rhombohedral MgGa₂HfO₆ (R3, #146), +2.4% uniaxial strain along [11-20] by r²SCAN => static dielectric constant 15.7
cubic Mg₃Al (Fm-3m, #225) by LDA => density of states within about 0.2 eV of the Fermi level 0.394 states/eV per atom, mean Fermi velocity 11.52 10⁵ m/s
trigonal HfZrC (P3m1, #156) by PET-OMAD-S (machine-learned potential) => lowest optical phonon at the zone centre (negative if imaginary) 155.1 cm⁻¹
hexagonal Ba₂AgAuP₂ (P-6m2, #187) by r²SCAN (remark: doubtful: the average over energy may be far from the value at the Fermi level itself, and can even change the other way) => density of states within about 0.2 eV of the Fermi level 0.032 states/eV per atom
orthorhombic TaW₂MoAs₄ (Pmm2, #25) by SCAN => volume 16.1 Å³/atom
orthorhombic Ga₂AlBP₄ (Amm2, #38), -1.5% uniaxial strain along [010] by r²SCAN => longest distance from Ga to its first shell of neighbours 2.386 Å, mean transverse strain 0.348 %
trigonal YScInN₃ (P3m1, #156) by PBEsol (remark: doubtful) => hole mass (harmonic mean over directions) 0.412 m_e
cubic Ge₅SiN₈ (F-43m, #216), +1.5% biaxial strain in the (111) plane, other dimensions held by PBEsol => energy relative to the unstrained cell 8.495 meV/atom, mean in-plane stress, positive in tension 9.050 GPa
monoclinic HfV₂PtS₈ (C2/m, #12) by PBEsol => volume 18.7 Å³/atom
CdTiTeO6 (P312) by PBEsol => volume 12.3 Å³/atom
Au3Ag2 (C2/m), -1.2% biaxial strain in the (001) plane by HSE06 => calculated band gap 0.00 eV
zinc-blende SiGe, +1.5% uniaxial strain along [110] by PBEsol => energy relative to the unstrained cell 2.116 meV/atom, uniaxial stress, positive in tension 2.100 GPa
monoclinic Ca₂WO₅ (C2/c, #15) by HSE06 => hole mass (harmonic mean over directions) 1.901 m_e, shear modulus (Hill average) 62.70 GPa, Young's modulus (Hill average) 154.4 GPa, highest zone-centre vibration of the computed cell 930.9 cm⁻¹, Poisson's ratio (Hill average) 0.232, longitudinal speed of sound in a polycrystal 5.756 km/s
orthorhombic MgHg₂Se₂Te (Imm2, #44) by PET-OMat-S (machine-learned potential) => volume 31.6 Å³/atom
tetragonal CoPtSi₄ (P4/mmm, #123), at 6 GPa by PBEsol => density of states within about 0.2 eV of the Fermi level 0.203 states/eV per atom, Drude plasma energy (mean over directions) 5.140 eV, Drude plasma energy (in the basal plane) 5.337 eV, Drude plasma energy (along c) 4.720 eV, resistivity times mean free path, ρλ (mean over directions) 15.86 10⁻¹⁶ Ω m², resistivity times mean free path, ρλ (in the basal plane) 15.16 10⁻¹⁶ Ω m²
monoclinic YAgSn₂S₄ (P2/m, #10) by LAK (remark: doubtful: it includes the strain energy of another functional's geometry) => formation energy -0.92 eV/atom
NaAgS (F-43m) by LDA (remark: doubtful: the gap is so narrow that the bands may be crossed or inverted) => calculated band gap 0.12 eV
cubic MnFeNiGa (F-43m, #216) by PBEsol => net magnetic moment 1.00 μB/atom; vs observed: saturation moment per atom 0.8625 μB (5 K, SQUID magnetometry)
Ta2CrCo (Fm-3m), on the lattice of Ta2CrRu by GAM => density of states within about 0.2 eV of the Fermi level 0.775 states/eV per atom, mean Fermi velocity 2.525 10⁵ m/s, spin polarisation near the Fermi level 33.80 %, largest spin moment on one atom 1.373 μB
Ba2MgCl6 (P-62m) by PET-OMat-S (machine-learned potential) => volume 26.3 Å³/atom
CoAuIn4 (P4/mmm) by r²SCAN => density of states within about 0.2 eV of the Fermi level 0.565 states/eV per atom
orthorhombic TaCuAl (Imma, #74) by HISS => calculated band gap 0.00 eV
Ti4CuAgAl6 (C2/m) by SOGGA => density of states within about 0.4 eV of the Fermi level 0.524 states/eV per atom
cubic ZrNi₂ (Fd-3m, #227) by HSE06 => density of states within about 0.2 eV of the Fermi level 0.530 states/eV per atom
tetragonal CaPt₂Sn (P4/mmm, #123) by HSE06 => formation energy -0.73 eV/atom
orthorhombic NbVNi₂ (Imma, #74) by LDA => density of states within about 0.4 eV of the Fermi level 0.898 states/eV per atom
orthorhombic Y₂PdGa (Amm2, #38) by MACE-MPA-0 (machine-learned potential) => shear modulus (Hill average) 23.98 GPa, Young's modulus (Hill average) 64.17 GPa, Poisson's ratio (Hill average) 0.338, longitudinal speed of sound in a polycrystal 3.945 km/s, transverse speed of sound in a polycrystal 1.951 km/s, elastic Debye temperature 228.2 K
tetragonal Ag₃Pd (I4/mmm, #139) by PET-OMat-S (machine-learned potential) => volume 17.1 Å³/atom
orthorhombic ZrVN₂ (Pmma, #51), on the lattice of ZrTiN2 by HISS => calculated band gap 0.00 eV
cubic PdCu₄Sb (F-43m, #216), at 8 GPa by r2SCAN+rVV10 => volume 13.0 Å³/atom
cubic Na₃AgCl₃Br (Pm-3m, #221) by PBEsol => static dielectric constant 10.4
monoclinic In₃GaP₂Sb₂ (Cm, #8), at 3 GPa by MACE-MPA-0 (machine-learned potential) => lowest optical phonon at the zone centre (negative if imaginary) 39.48 cm⁻¹